Computed values

pseudomorphic monolayer of Rh on Ru(0001) by RPBE (remark: the added element's arrangement is assumed) → work function 4.85 eV
Mo-doped Cu(111) with 0.25 ML Mo substituted in the surface layer by r2SCAN+rVV10 (remark: the added element's arrangement is assumed) → work function 4.75 eV
Fe (Im3̄m, No. 229), (110) cleavage with Cu replacing Fe atoms at the fracture plane, Cu at the cleaved surface after relaxation, Cu areal density 4.55 nm⁻², i.e. 1 per 4 in-plane primitive cells, uncharged cell, interlayer spacing 1.97 Å at the cut by PBEsol → work function (of the face with Cu) 4.86 eV
WAl₅ (P6₃22, No. 182), (101̄1) face, outer planes as cut: Al/Al/Al/Al at depths of 0.0/0.3/0.6/1.0 Å, number 3 by rising energy of 3 such terminations, which differ deeper down by rev-vdW-DF2 (remark: not checked against measurements) → work function 4.35 eV
TiSi₂ (Fddd, No. 70), (100) face, C54 structure, axes b < a < c, 16.5 Å slab, relaxed in the 1×1 cell, cut between atomic planes 0.62 Å apart, with Si outermost on both sides by r2SCAN (remark: r2SCAN probably overstates the clean faces' magnetism) → work function 4.41 eV [experiment: TiSi2 (Fddd): work function = 3.95 eV]
RhSi (Pnma, No. 62), (011) face, outer planes as cut: Si2/Rh2/Rh2/Si2 at depths of 0.0/0.7/1.0/1.7 Å, axes: 5.6 × 3.1 × 6.4 Å by optB88-vdW//rev-vdW-DF2 (remark: not checked against measurements) → work function 4.88 eV
MoSi₂, (110) face, C11b structure, unreconstructed by LDA on rescaled PBEsol geometries (remark: not checked against measurements) → work function 4.43 eV
RuSi (Pm3̄m, No. 221), (210) face, outer planes as cut: Si/Ru/Si/Ru at depths of 0.0/0.7/1.3/2.0 Å by rev-vdW-DF2 (remark: not checked against measurements) → work function 4.77 eV
WSi₂, (1 1 1̄) face, C11b structure, unreconstructed, vicinal to (110), third lowest-energy edge termination in PBEsol at midway chemical potentials, whose least coordinated atom is W with 5 neighbours, with 1 fewer Si atom per period than the crystal and its terraces would have by r2SCAN+rVV10 on rescaled PBEsol geometries (remark: not checked against measurements) → work function 3.92 eV
Al(111) under 1.5% of biaxial tension by PBEsol → work function 4.03 eV
ZrAl3 (I4/mmm), (103) surface, outer planes as cut: Al/Al/Zr/Al at depths of 0.0/0.4/0.8/1.2 Å, axes: 4.0 × 4.0 × 17.3 Å by rev-vdW-DF2 (remark: not checked against measurements) → work function 3.94 eV [experiment: ZrAl3 (phase not stated): work function = 3.31 eV (1400 K, approximate)]
Ni2Si (Pnma), (110) surface, outer planes as cut: Ni/Ni/Ni/Si at depths of 0.0/0.2/0.6/0.8 Å, axes: 5.0 × 3.7 × 7.0 Å by rev-vdW-DF2 (remark: not checked against measurements) → work function 4.85 eV [experiment: Ni2Si (Pnma): work function = 4.94 eV]
Si (Fd3̄m, No. 227), (111) cleavage with Ti replacing Si atoms at the fracture plane, Ti at the cleaved surface after relaxation, Ti areal density 1.95 nm⁻², i.e. 1 per 4 in-plane primitive cells, uncharged cell, interlayer spacing 2.36 Å at the cut by r2SCAN (remark: may depend on the slab's thickness) → work function (of the face with Ti) 4.90 eV
Pd-doped Rh(111) with 0.25 ML Pd substituted in the surface layer by RPBE (remark: the added element's arrangement is assumed) → work function 4.95 eV
VSi2 (P6222), (10-12) surface, outer planes as cut: VSi/Si/Si2/Si at depths of 0.0/0.4/0.8/1.3 Å by rev-vdW-DF2 (remark: not checked against measurements) → work function 4.60 eV [experiment: VSi2 (P6222): work function = 3.2 eV (298 K)]
Rh₂Si (Pnma, No. 62), (101) face, outer planes as cut: Si/Rh/Rh/Rh at depths of 0.0/0.2/0.5/0.7 Å, number 1 by rising energy of 2 such terminations, which differ deeper down, axes: 5.5 × 3.9 × 7.4 Å by RPBE//rev-vdW-DF2 (remark: not checked against measurements) → work function 4.62 eV
NiSi (Pnma), (201) surface, outer planes as cut: Ni/Si/Ni/Si at depths of 0.0/0.1/0.3/0.6 Å, axes: 5.2 × 3.4 × 5.6 Å by RPBE//rev-vdW-DF2 (remark: not checked against measurements) → work function 4.71 eV [experiment: NiSi (Pnma): work function = 4.82 eV]
TiSi (Pnma), (011) surface, outer planes as cut: Ti2/Ti2/Si2/Si2 at depths of 0.0/0.7/1.5/2.1 Å, axes: 6.5 × 3.6 × 5.0 Å by RPBE//rev-vdW-DF2 (remark: not checked against measurements) → work function 3.56 eV
Al₃Ta (I4/mmm, No. 139), (211) face, outer planes as cut: Al/Al/Al/Ta at depths of 0.0/0.4/0.8/1.3 Å, axes: 3.8 × 3.8 × 8.6 Å by optB88-vdW//rev-vdW-DF2 (remark: not checked against measurements) → work function 4.35 eV [experiment: Al3Ta (phase not stated): work function = 3 eV (1500 K, approximate)]
Mo (Im3̄m, No. 229), (9 9 2̄) face, unreconstructed (110) vicinal by RPBE on rescaled PBEsol geometries (remark: not checked against measurements) → work function 4.18 eV
VAl₃ (I4/mmm, No. 139), (213) face, outer planes as cut: V/Al/Al/Al at depths of 0.0/0.4/0.7/1.1 Å, axes: 3.8 × 3.8 × 8.3 Å by rev-vdW-DF2 (remark: not checked against measurements) → work function 4.22 eV
IrSi (Pnma, No. 62), (101) face, outer planes as cut: Si/Si/Si/Si at depths of 0.0/0.5/1.5/2.1 Å, axes: 5.6 × 3.3 × 6.3 Å by rev-vdW-DF2 (remark: not checked against measurements; the surface reconstructs far from this termination) → work function 4.78 eV [experiment: IrSi (Pnma): work function = 5.08 eV (photoemission in UHV)]
two layers of pseudomorphic Ru on Ir(111) by RPBE (remark: the added element's arrangement is assumed) → work function 4.68 eV
Ti5Si3 (P63/mcm), (10-10) surface, outer planes as cut: Ti2/Ti2/Si2/Si2 at depths of 0.0/0.5/0.9/2.3 Å by r2SCAN+rVV10//rev-vdW-DF2 (remark: not checked against measurements) → work function 3.74 eV [experiment: Ti5Si3 (P63/mcm): work function = 3.71 eV]